Calculated properties

| Formula | Space group | System | Functional | Remark | Result | measured |
|---|---|---|---|---|---|---|
| Fe4Al | I4/m | - | r2SCAN meta-GGA | - | magnetic moment 2.03 μB/atom | - |
| La2SbN | P21/m | - | r2SCAN meta-GGA | - | V/N 27.1 A^3/atom | - |
| Cu2BeGeTe4 | I-4 | - | r2SCAN+rVV10 | - | formation energy from the elements -0.19 eV per atom | - |
| ZrGeTe | P4/nmm | - | rev-vdW-DF2 | - | surface energy of the most stable facet and termination 0.36 J/m2; electron work function for the energetically most favorable surface orientation and termination 4.92 eV | - |
| B20 NiSi | P213 | - | r2SCAN meta-GGA | - | V/N 11.1 A^3/atom | NiSi (Pnma): volume = 12.10 Å³/atom (diffraction) |
| (110)-oriented SbAs2Se6 surface | C2/c | - | r2SCAN meta-GGA | perhaps lowered by a distortion | specific surface energy 0.09 J/m2 | - |
| Ge2SiSe6 | I-42d | - | G0W0 with spin-orbit coupling | - | theoretical VBM–CBM gap 2.87 eV | - |
| Rh3BSb | P-1 | - | r2SCAN meta-GGA | - | V/N 14.0 A^3/atom | - |
| Fe4GeC12O12S4 | P-1 | - | r2SCAN+rVV10 | - | modulus of rigidity (G) 5 GPa; elastic modulus (E) 14 GPa | - |
| Sc3N2 | R-3m | neutral N-site vacancy (VN) | r2SCAN with the RPA's correction | - | RPA-corrected nitrogen vacancy formation energy 4.63 eV | - |
| Ni | Fm-3m | (110) surface | r2SCAN meta-GGA | - | work function Φ 4.49 eV | work function = 5.04 eV (fcc, single crystal, (110) face, photoemission) |
| (110)-oriented LiMgPd2 surface | Fm-3m | - | r2SCAN meta-GGA | - | work function Φ 3.88 eV | - |